Computed values

compound, symmetry, case, theory, result, experimental value
monoclinic NiZr₂S₄, Cm, -3% uniaxial strain along [010], DFT-PBEsol, mean atomic volume 18 A^3/atom, -
monoclinic CrLiO₂, C2/m, +1.5% biaxial strain in the (001) plane, DFT-HSE06, largest atomic spin magnetic moment 2.831 Bohr magnetons, "unstrained CrLiO2 (R-3m): ordered moment = 2.68 μB (for Cr, give or take 0.13)"